Computed values

r²SCAN-D4//ωB97X-D3(BJ) gives the gas-phase dissociative ionization e⁻ + ZnMe2(NH3) → ZnMe(NH3)⁺ + CH3 + 2 e⁻ (remark: not checked against measurements) a 0 K thermochemical threshold energy of 8.00 eV. HSE06 on r²SCAN geometries gives 3C-SiC (F-43m) with Sb on 3.12% of the C sites (1.5×10²¹ cm⁻³) (periodic array of neutral dopants, at the undoped r2SCAN lattice, no spin-orbit coupling) (remark: not checked against measurements) a Fermi energy measured from the bottom of the conduction band in the dopant-free host with as many added electrons and a uniform neutralizing background of 0.668 eV. ωB97M-V//ωB97X-D3(BJ) gives gaseous HNsBu2 (name: di-sec-butylamine) a cation relaxation energy (E_relaxed − E_neutral geometry) of -0.65 eV. r2SCAN gives the Sn_Hf-V_O associate in m-HfO2 (O site (3 × Hf, 2.04–2.14 Å), q = 0) (remark: such values missed their lab check) an initial-state ΔBE(O 1s) vs. defect-free crystal (single atom at r = 4.9 Å from defect center) of 0.37 eV. r2SCAN predicts that an O atom (bonded to 2 In and 2 Zn; 3.00 Å from the defect) at an O vacancy (charge 0; the missing O was bonded to 3 In and 1 Ga; nearest metals In at 1.3 Å, Ga at 2.0 Å, In at 2.4 Å, In at 2.5 Å and Zn at 3.1 Å) in amorphous phase of In-Ga-Zn-O with 1:2:1 cation stoichiometry (remark: not checked against measurements; a learned potential made the glass; with the core hole its sign may differ) has an initial-state chemical shift of the O 1s binding energy from its mean in the defect-free film of 0.12 eV and an initial-state O 1s core-level shift (CLS) from the same atom's binding energy in the pristine structure of -0.20 eV. r2SCAN predicts that InP (F-43m) (under a constant hydrostatic pressure of 4 GPa, in tension along [100], other stresses relaxed, stress and strain counted from the hydrostatic state) (remark: past the first instability in r2SCAN) has a volume strain εV in tension at ε = 27.5% of 9.2 %, a volume strain εV in tension at ε = 30% of 9.9 %, a volume strain εV in tension at ε = 32.5% of 10.1 %, a volume strain εV in tension at ε = 35% of 9.9 % and a volume strain εV in tension at ε = 37.5% of 8.5 %. r2SCAN gives the 12 non-hydroxyl O atoms (those within 4 Å of the defect) at interstitial H (charge -1; as a hydroxyl; nearest metals Zn at 2.3 Å, Zn at 2.3 Å, Zn at 2.5 Å, In at 2.7 Å and In at 3.1 Å) in amorphous phase of In-Ga-Zn-O with 4:2:3 cation stoichiometry (remark: not checked against measurements; a learned potential made the glass; it may ionize in a larger cell; metals trap two of the electrons, and in HSE06 such forms are almost never as stable as charge +1; without the cell's charged background, about 0.2 eV higher per unit of positive charge) a site-averaged initial-state O 1s CLBE shift relative to the same sites without the defect of -0.18 eV. harmonic transition-state theory on r²SCAN+rVV10//rev-vdW-DF2 gives the reaction CCCCO* → CCC* + CO* on Mo(110) (remark: the same calculation in rev-vdW-DF2 missed its lab check on barriers) a log10(k1/s⁻¹), forward step, T = 200 °C of 6.3, a log10(k1/s⁻¹), forward step, T = 300 °C of 7.6, a log10(k1/s⁻¹), forward step, T = 400 °C of 8.5 and a log10(k_rev/s⁻¹) at 300 °C, per site at unit coverages of 2.3. r²SCAN+rVV10 gives an SnS-type monolayer of SnTe (at +4% biaxial strain, relaxed from a polar start) (remark: not checked against measurements) a σAC (2D stress along armchair, positive for tension) of 1.10 N/m and a 2D normal stress along the zigzag axis (tension positive, compression negative) of 1.89 N/m. r²SCAN ΔSCF on r²SCAN+rVV10 geometries predicts that a C atom (bonded to 3 H and N; one of 6 alike) of intact adsorbed ZrCp(NMe2)3 on bare Si(100), with buckled dimers (p(2×2)) (coverage 0.85 per nm²) (remark: not checked against measurements; partly dissociated, with a bond stretched by over 18%) has a C 1s CLS w.r.t. C coordinated to 3 H and 1 N in the free CpZr(NMe2)3 molecule of 0.47 eV, an initial-state part of the C 1s shift (relative to C bonded to 3 H and N in gaseous ZrCp(NMe2)3) of 1.79 eV and a final-state (screening) part of the C 1s shift (relative to C bonded to 3 H and N in gaseous ZrCp(NMe2)3) of -1.32 eV. r2SCAN gives the Si vacancy on Ni/Si-terminated fluorite NiSi2(331) (unreconstructed surface, lowest-energy termination) (remark: this method missed its lab check on pure metals' adatoms; which defect holds an off-stoichiometry is unsure; this ideal face wouldn't be stable in equilibrium) a total activation energy of diffusion (E_form + E_mig) in the [-110] direction, stoichiometric crystal at 300 °C of 2.25 eV and a ΔEf + ΔEm for diffusive transport perpendicular to [-110], stoichiometric crystal at 300 °C of 2.99 eV. HSE06 predicts that the F_C-P_C associate in 4H-SiC (ground-state structure at each charge state q) (remark: not checked against measurements) has a relaxation volume in charge state 0 of 16.9 Å3, a dE_f/dε for biaxial strain in the (001) plane, tension positive, q = 0 of -166 meV/%, a minimum ∂E_form/∂ε over orientations, uniaxial tension along [100] with lateral relaxation, charge state 0 of -175 meV/% and a strain derivative of the defect formation energy for uniaxial stress along [100] (tensile strain positive), charge state 0, maximum over defect orientations of 9 meV/%. ωB97M-V/SMD//B3LYP-D4 gives the first transition state in the aqueous cleavage of the Si-O bond of Si(CH3)(OH)2-OSiH3 (a cluster model of a low-k organosilicate) by water (helped by H2PO4⁻) (3 further explicit waters, etchant at 1 mol/L, associative path; at this point: Si-O forms and H transfer) a Si-O Wiberg bond order (bond to the leaving group) of 0.51, an intrinsic atomic orbital partial charge on the central silicon atom of 1.76 e, a leaving-oxygen IAO charge of -1.01 e and a Wiberg index for the partially formed Si-O bond of 0.47. ωB97M-V//PBE0-D3(BJ) gives the gas-phase reaction [Sc(OH)3]2 → 2 Sc(OH)3 (remark: not checked against measurements; unsure, as CCSD(T) disagrees) a 298 K dissociation enthalpy of 263.8 kJ/mol, a Gibbs free energy of reaction at 298 K and 1 bar of 211 kJ/mol, a Gibbs free energy of reaction at 500 K and 1 bar of 174 kJ/mol and a Gibbs free energy of reaction at 700 K and 1 bar of 137 kJ/mol. transition-state theory on PBE0-D3(BJ) gives the gas-phase reaction InH2(OSiMe3) → InH + SiMe3(OH) (remark: not checked against measurements) a log10(k∞/s⁻¹) at 200 °C of -5.9, a log10(k∞/s⁻¹) at 300 °C of -2.5 and a log10(k∞/s⁻¹) at 400 °C of 0.0. PBE0-D3(BJ)//ωB97X-D3(BJ) gives the gas-phase ion-pair formation e⁻ + BCpCl2 → BCl2⁺ + Cp⁻ + e⁻ (remark: not checked against measurements) a 0 K thermochemical threshold energy of 9.23 eV. binary-encounter-Bethe (BEB) theory on Hartree-Fock orbitals with an ωB97M-V threshold gives gaseous Nb(NtBu)Cl (name: (tert-butylimido)chloroniobium) (remark: not checked against measurements; Hartree-Fock's electronic state may differ from DFT's) a maximum total EI cross section of 20.6 Å² and an electron energy at the ionization cross section maximum of 72 eV. r2SCAN gives Hf3Ni2Si3 (Cmcm) (axes a < b < c) a cell parameter a of 3.823 Å, a unit-cell parameter b of 9.806 Å and a lattice constant c of 12.852 Å. Experiment gives Hf3Ni2Si3 (Cmcm) a = 3.831, b = 9.862, c = 13.003 Å (diffraction, on the paper's own axes). r²SCAN ΔSCF on HSE06 geometries gives an Al atom (bonded to 3 O at 1.75 to 1.85 Å and 1 Al at 2.66 Å; 1.7 Å from the defect's centre; 4.6 Å into the amorphous Al2O3 from the interface at the Ga face (0001) of Al0.25Ga0.75N) at an O vacancy (charge 0; 4.8 Å into the amorphous Al2O3 from the interface at the Ga face (0001) of Al0.25Ga0.75N) in a stack of Al2O3 on (0001)-oriented Al0.25Ga0.75N (remark: atoms' shifts narrowly missed their lab check; one small model of the interface; the glass has partly ordered; atoms move off their sites; the frozen core made Al's shifts 12% off in test molecules) an Al 2p core-level shift relative to the same atom in the defect-free structure of -1.05 eV. r2SCAN gives Al2O3 (R-3c) (corundum lattice, loaded perpendicular to (0001) at constant lateral cell dimensions) a stored elastic energy at 1.2% elongation of 1.9 meV/atom, a stored elastic energy at 3% elongation of 11.8 meV/atom, a stored elastic energy at 6% elongation of 45.5 meV/atom, a stored elastic energy at 9% elongation of 99.3 meV/atom and a stored elastic energy at 12% elongation of 170.7 meV/atom. r²SCAN+rVV10 on rescaled r²SCAN geometries gives the N–vacancy complex in W (Im-3m) (vacancy creation plus N insertion from a N2 gas reservoir, N–W coordination number 5) (remark: not checked against measurements) a dissolution energy neglecting zero-point vibrations of 2.41 eV and a zero-point-corrected dissolution energy (zero-point term from r²SCAN) of 2.43 eV. r²SCAN with spin–orbit coupling + Boltzmann transport with a constant relaxation time predicts that TlCu4S3 (P4/mmm) (r2SCAN-optimized geometry) (remark: the same calculation in r2SCAN missed its lab check on Hall coefficients for a constant mean free path; so anisotropic that a polycrystal's value can lie far from the mean) has an initial slope dρ_H/dB of the ordinary Hall resistivity for B ∥ a at 295 K (negative if electron-like) of 2.41 ×10⁻¹⁰ m³/C, a low-field ordinary RH (295 K, H ∥ c) of 4.66 ×10⁻¹⁰ m³/C and a direction-averaged ordinary low-field Hall coefficient RH at 295 K (negative for electrons) of 3.16 ×10⁻¹⁰ m³/C. HSE06+rVV10 on r²SCAN+rVV10 geometries gives one Nb atom on free-standing graphene with a single C vacancy whose 3 rim atoms are replaced by N (remark: the same calculation in r2SCAN+rVV10 missed its lab check; the saddle is unconfirmed) a ΔETS for atom permeation, referenced to the gas-phase atom of -3.15 eV and an energy difference between the penetration transition state and an adatom on the pristine sheet, positive if the transition state is higher of -1.95 eV. r2SCAN gives oxygen vacancy in amorphous In–Zn–O (In:Zn = 1:2) (26 sampled electron trap sites, EF at the CBM) (remark: a learned potential made the glass; not checked against measurements) a proportion of sites with equilibrium charge state +2 of 92 % and a proportion of sites with equilibrium charge state 0 of 8 %.